First-principles data

formula; symmetry; case; theory; theoretical band gap [eV]; measured
zirconium orthosilicate; R-3m; -; SCAN; 4.32; ZrSiO4 (I41/amd): band gap 7.1 eV (estimate from synchrotron-excited luminescence spectra)
cadmium(II) sulfide; P63/mmc; +3% biaxial strain in the (11-20) plane, other dimensions held; HSE06@PBE; 1.00; unstrained CdS (greenockite, P63mc): band gap 2.4 eV